| Compound | Symmetry | Case | Method | Remark | Result | lab value |
|---|---|---|---|---|---|---|
| cubic Sr2NiWO6 | - | - | SCAN | - | largest local spin magnetic moment μ_spin 1.693 μB | Sr2NiWO6 (I4/m): ordered moment = 1.9 μB (for Ni, give or take 0.2, at 1.5 K, by neutron diffraction, on a powder) |
| RuTi | - | (110) film, about 9 Å thick, with Ta for the outermost Ti | PBE | - | density of electronic states g(E) within roughly 0.2 eV on either side of the Fermi level 0.588 states/eV per atom | - |
| ordered MgS0.8Se0.2 | I-4m2, tetragonal | P substitutional on S (P_{S}) (site 2 of 2), 12.5% P | PBEsol | - | largest local spin magnetic moment μ_spin 0.293 μB | - |
| Nb3CN2 | Immm | - | PET-MAD-S 1.6 (machine-learned potential) | without LO-TO splitting | ω_max(Γ) 646 cm⁻¹ | - |